Lattice constant c, by material and method

### Be5Sc (P6/mmm)
| source | value | notes |
|---|---|---|
| r2SCAN meta-GGA | 3.513 Å | calculated |
| DFT (PBE) | 3.523 Å | calculated |
| DFT (PBEsol) | 3.512 Å | calculated |
| expt. | 3.5 Å | CaCu5 type |

### CaMn2Ge2 (I4/mmm)
| source | value | notes |
|---|---|---|
| DFT (PBEsol) | 10.8 Å | calculated |
| DFT (PBE) | 10.99 Å | calculated |
| expt. | 10.864 Å | 270 K, neutron powder diffraction |
| expt. | 10.88 Å | - |

### NaSe (P63/mmc)
| source | value | notes |
|---|---|---|
| DFT (PBEsol) | 10.52 Å | calculated |
| HSE06 hybrid DFT | 10.8 Å | calculated |
| r2SCAN meta-GGA | 10.76 Å | calculated |
| expt. | 10.53 Å | X-ray rotation and powder photographs |

### huntite-type GdCr3B4O12
| source | value | notes |
|---|---|---|
| PBE+U | 7.647 Å | calculated |
| expt. | 7.498 Å | alpha, rhombohedral huntite-type, 300 K, hexagonal setting, powder XRD |

### TlGaTe2 (I4/mcm)
| source | value | notes |
|---|---|---|
| HSE06 hybrid DFT | 6.885 Å | calculated |
| DFT-LDA | 6.685 Å | calculated |
| DFT (PBEsol) | 6.766 Å | calculated |
| MS2 | 6.808 Å | calculated |
| PBE0 | 6.888 Å | calculated |
| r2SCAN meta-GGA | 6.885 Å | calculated |
| optB88-vdW | 6.939 Å | calculated |
| r²SCAN+D4 | 6.85 Å | calculated |
| expt. | 6.865 Å | - |
| expt. | 6.858 Å | TlSe type, 298 K, X-ray powder diffraction |

### Ba3In2O5Cl2 (I4/mmm)
| source | value | notes |
|---|---|---|
| DFT (PBEsol) | 24.78 Å | calculated |
| r2SCAN meta-GGA | 25.12 Å | calculated |
| expt. | 24.929 Å | diffraction |

### K2ReH9 (P-62m)
| source | value | notes |
|---|---|---|
| DFT (PBE) | 5.608 Å | calculated |
| HSE06 hybrid DFT | 5.579 Å | calculated |
| DFT-LDA | 5.351 Å | calculated |
| DFT (PBEsol) | 5.487 Å | calculated |
| r2SCAN meta-GGA | 5.516 Å | calculated |
| PBE0 | 5.576 Å | calculated |
| B3LYP | 5.662 Å | calculated |
| r²SCAN0 | 5.512 Å | calculated |
| expt. | 5.508 Å | diffraction |
| expt. | 5.51 Å | single crystal, X-ray diffraction |
| expt. | 5.549 Å | diffraction |

### WC-type RuB
| source | value | notes |
|---|---|---|
| r2SCAN meta-GGA | 2.845 Å | calculated |
| expt. | 2.855 Å | experimental value quoted from the source's ref. 10 |